At the PET-MAD-S 1.6 (machine-learned potential) level, YSc2InN4 (P2/m) shows a bulk modulus B<sub>0</sub> of 176 GPa.
At the PET-OMat-S (machine-learned potential) level, LaInGe (P-6m2) shows a bulk modulus B<sub>0</sub> of 57 GPa.
According to SevenNet-0 (machine-learned potential), CrHfC2 (R-3m) has a bulk modulus B<sub>0</sub> of 191 GPa.
At the BLYP level, scandium arsenide (ScAs) (Fm-3m, No. 225) (cell parameters taken from YAs) shows a bulk modulus B<sub>0</sub> of 33 GPa.
At the MACE-MPA-0 (machine-learned potential) level, magnesium metatitanate (MgTiO<sub>3</sub>) (C2/c, No. 15) shows a bulk modulus B<sub>0</sub> of 96 GPa. In the lab, MgTiO3 (R-3) shows a bulk modulus of 161 GPa (single crystal, high-pressure single-crystal X-ray diffraction).
According to r2SCAN+D3(BJ)-ATM, epsilon-indium monoselenide has a bulk modulus B<sub>0</sub> of 26 GPa. As measured, InSe (3-layer polytype, R3m) has a bulk modulus of 24 GPa (single crystal, single-crystal X-ray diffraction under pressure).
According to PBEsol, SrBaMg<sub>4</sub>Sb<sub>4</sub> (P2/m, No. 10) has a bulk modulus B<sub>0</sub> of 40 GPa.
At the PET-MAD-S 1.6 (machine-learned potential) level, Ti<sub>4</sub>MoC<sub>5</sub> (R-3m, No. 166) shows a bulk modulus B<sub>0</sub> of 250 GPa.
At the PBEsol level, CdZnS2 (P3m1) shows a bulk modulus B<sub>0</sub> of 67 GPa.
According to LDA, wurtzite GaAs (P63mc) has a bulk modulus B<sub>0</sub> of 76 GPa. In experiments on GaAs (zincblende, F-43m), the bulk modulus is 75.4 GPa.
At the r2SCAN+rVV10 level, Be<sub>3</sub>HgO<sub>4</sub> (I-42m, No. 121) shows a bulk modulus B<sub>0</sub> of 183 GPa.
At the PET-OMat-S (machine-learned potential) level, Hf<sub>4</sub>Sn<sub>3</sub> (P6/mmm, No. 191) shows a bulk modulus B<sub>0</sub> of 108 GPa.